DFT results

U2N2Te [I4/mmm] | MACE-MPA-0 (machine-learned potential) | volume 18.6 Å³/atom [experiment: volume 19.73 Å³/atom (diffraction)]
CaNiSnGe2 [Fmm2] | r2SCAN | volume 20.0 Å³/atom
CaC2 [P42/mnm] | PBEsol | volume 16.8 Å³/atom [experiment: CaC2 (P-1): volume 16.32 Å³/atom (diffraction)]
SrEuMg2Bi4 [Cmcm] | HSE06 | volume 31.6 Å³/atom
Al4Co4Ni4CuAg3 [Immm] | HSE06 (remark: doubtful: it relaxed to a cell whose proportions differ from the given one's by over 8%) | volume 13.2 Å³/atom
Sr2ScAgTe4 [P2/m] | PBEsol | volume 30.4 Å³/atom
Cs4Pd2TeSe3 [Pm] | MACE-MPA-0 (machine-learned potential) | volume 35.3 Å³/atom
CoNi2Zn [P4/mmm] | r2SCAN | volume 11.1 Å³/atom
Ti4Ag7Au [I4mm] | r2SCAN | volume 17.2 Å³/atom
Ta2SnO6 [C2/m] | SevenNet-l3i5 (machine-learned potential) | volume 14.8 Å³/atom [experiment: Ta2SnO6 (Cc): volume 12.85 Å³/atom (diffraction)]
SnGe2Si5 [P-42m] | r²SCAN-L | volume 22.4 Å³/atom
TiSn4Se10 [C2/m] | rVV10 | volume 26.2 Å³/atom